Calculated properties

Formula  Symmetry  Case  Method  Result  measured
monoclinic Ta$_2$W$_2$S$_5$Se$_3$  Cm  (100) in-plane biaxial strain of +1.5%  PBE+D3(BJ)  longest distance from Ta to its first shell of neighbours 2.610 Å; strain normal to the (100) plane -0.338 %  -
tetragonal KGaF$_4$  I$\bar{4}$m2  -  PET-MAD-S 1.6 (machine-learned potential)  volume 16 Å³/atom  KGaF4 (Pnma): volume = 14.56 Å³/atom (diffraction)